First-principles data

According to r2SCAN+rVV10, Zr4BN3 (space group No. 221) has a heat of formation of -1.73 eV per atom. At the DFT-r2SCAN level, Pd15OsSe32 (space group No. 2) shows a total magnetic moment per atom of 0.00 μB/atom. At the DFT-r2SCAN level, a (100)-oriented surface of vanadium dioxide (VO2) (space group No. 5) shows an E_vac − EF of 5.22 eV. In the lab, VO2 (P21/c) shows a work function of 4.81 eV. According to DFT-r2SCAN, a ZnAlSbTe(010) slab (space group No. 31) has an E_vac − E_VBM of 4.96 eV. At the the study of adsorption in HSE06 (starting from r2SCAN's structures) level, a VAlB(010) slab (space group No. 63) shows an Ead of O using HSE06 of -1.269 eV. According to r2SCAN+rVV10, CaZn2Te3 (space group No. 9) has a calculated band gap Eg of 2.01 eV. According to DFT-r2SCAN, GaSbO4 (space group Cmmm) has a crystal density of 6.56 g/cm^3, an E_hull (compound itself excluded from the hull) of -99 meV atom⁻¹ and a cohesive energy of 4.59 eV per atom. When GaSbO4 (tetragonal, P42/mnm) is measured, the density is 6.57 g/cm³ (powder, from lattice parameters, X-ray density). At the r2SCAN+rVV10 level, Co2PdNb4Te12 (space group No. 12) shows a crystal density of 7.13 g/cm^3, an E_hull (compound itself excluded from the hull) of 16 meV atom⁻¹, a cohesive energy of 4.19 eV per atom and a D(EF) of 0.18 per eV per atom. At the DFT-PBEsol level, a La6Ir2Pt(0001) slab (space group No. 162) shows an E_vac − EF of 3.21 eV. According to r2SCAN, against HSE06's band edges, an Ag interstitial in sinoite (disilicon dinitride oxide) has a donor ionisation energy (EC − ED) of 1.66 eV, an acceptor level above the VBM of 4.95 eV and an energy separation between the deepest defect level and the nearest band edge of 1.66 eV. According to DFT-HSE06, CsCl-type CsAu (space group Pm-3m) has a calculated minimum vertical gap between the valence and conduction bands of 1.82 eV and a calculated electronic band gap Eg with SOC included of 1.14 eV. When CsAu (Pm-3m) is measured, the optical gap is 2.6 eV (optical absorption). At the DFT-r2SCAN level, La2InN (space group No. 63) shows a heat of formation of -1.07 eV per atom.